First-principles data

fcc Ti / r2SCAN meta-GGA / density of states N(E) averaged over approximately EF ± 0.2 eV 1.559 states/eV per atom / ⟨vF⟩ 3.497 10⁵ m/s / orientationally averaged unscreened plasma frequency 5.645 eV / (ρλ)_avg over directions 5.937 10⁻¹⁶ Ω m²; vs measured: Ti (P63/mmc): plasma energy 2.52 eV (Drude fit by eye to infrared optical constants)
B2 PdCu, +1.2% (001) biaxial strain / DFT (PBE) (remark: doubtful) / density of states N(E) averaged over approximately EF ± 0.2 eV 0.684 states/eV per atom
alpha-Pt2Si, +0.75% axial strain in the [100] direction / DFT (PBEsol) / density of states N(E) averaged over approximately EF ± 0.2 eV 0.253 states/eV per atom / ⟨vF⟩ 10.33 10⁵ m/s / orientationally averaged unscreened plasma frequency 7.238 eV / (ρλ)_avg over directions 10.73 10⁻¹⁶ Ω m² / ΔE vs. the undeformed cell 0.488 meV/atom / uniaxial stress (+ tensile, − compressive) 1.318 GPa
delta-Ni2Al3 / DFT (PBEsol) / density of states N(E) averaged over approximately EF ± 0.2 eV 0.263 states/eV per atom / orientationally averaged unscreened plasma frequency 5.385 eV / ωp (basal plane) 5.756 eV / Drude ħω_p (c-axis component) 4.555 eV / (ρλ)_avg over directions 13.38 10⁻¹⁶ Ω m² / ab-plane ρ × λ 11.77 10⁻¹⁶ Ω m²
gamma TiAl, 2 GPa / DFT-LDA / density of states N(E) averaged over approximately EF ± 0.2 eV 0.893 states/eV per atom / ⟨vF⟩ 3.722 10⁵ m/s
TaNbN2 [P4/mmm], on the lattice of TaNbC2 / DFT-LDA / density of states N(E) averaged over approximately EF ± 0.2 eV 0.495 states/eV per atom
LiNi2Si [Fm-3m] / DFT-LDA / density of states N(E) averaged over approximately EF ± 0.2 eV 0.538 states/eV per atom / ⟨vF⟩ 5.500 10⁵ m/s
hexagonal TiWHfC [P-6m2] / LAK / density of states N(E) averaged over approximately EF ± 0.2 eV 0.762 states/eV per atom
tetragonal BaZnSbF [P4/nmm], with the lattice vectors of SrZnSbF / DFT-LDA / density of states N(E) averaged over approximately EF ± 0.2 eV 0.067 states/eV per atom
CrB-type CaSi [Cmcm] / RPBE / density of states N(E) averaged over approximately EF ± 0.2 eV 0.443 states/eV per atom / ⟨vF⟩ 3.814 10⁵ m/s
cubic Li [Im-3m], -0.8% (001) biaxial strain / rev-vdW-DF2 / density of states N(E) averaged over approximately EF ± 0.2 eV 0.483 states/eV per atom / ⟨vF⟩ 8.359 10⁵ m/s / orientationally averaged unscreened plasma frequency 6.691 eV / ωp (basal plane) 6.695 eV / Drude ħω_p (c-axis component) 6.683 eV / (ρλ)_avg over directions 9.480 10⁻¹⁶ Ω m²; vs measured: unstrained Li (Im-3m): plasma energy 6.4 eV (Drude fit to optical data)
tetragonal TaVW2 [P4/mmm] / DFT (PBE) / density of states N(E) averaged over approximately EF ± 0.2 eV 0.812 states/eV per atom / ⟨vF⟩ 5.518 10⁵ m/s
trigonal RuAgCu2 [P3m1] / r2SCAN meta-GGA / density of states N(E) averaged over approximately EF ± 0.2 eV 0.752 states/eV per atom / ⟨vF⟩ 4.482 10⁵ m/s / orientationally averaged unscreened plasma frequency 6.305 eV / ωp (basal plane) 6.847 eV / Drude ħω_p (c-axis component) 5.051 eV / (ρλ)_avg over directions 7.357 10⁻¹⁶ Ω m²
NiAs-type SnCu, -2% axial strain in the [0001] direction / DFT (PBEsol) / density of states N(E) averaged over approximately EF ± 0.2 eV 0.322 states/eV per atom / ⟨vF⟩ 11.76 10⁵ m/s / orientationally averaged unscreened plasma frequency 8.319 eV / ωp (basal plane) 8.618 eV / Drude ħω_p (c-axis component) 7.685 eV / (ρλ)_avg over directions 8.836 10⁻¹⁶ Ω m²
rhombohedral Ga2PAs [R-3m], with the lattice vectors of Al2PAs / DFT-LDA / density of states N(E) averaged over approximately EF ± 0.2 eV 0.446 states/eV per atom / ⟨vF⟩ 8.539 10⁵ m/s
fluorite-type TiH2, -4.5% (001) biaxial strain / DFT-LDA / density of states N(E) averaged over approximately EF ± 0.2 eV 0.285 states/eV per atom / ⟨vF⟩ 2.908 10⁵ m/s / orientationally averaged unscreened plasma frequency 3.162 eV / ωp (basal plane) 3.365 eV / Drude ħω_p (c-axis component) 2.709 eV / (ρλ)_avg over directions 17.76 10⁻¹⁶ Ω m²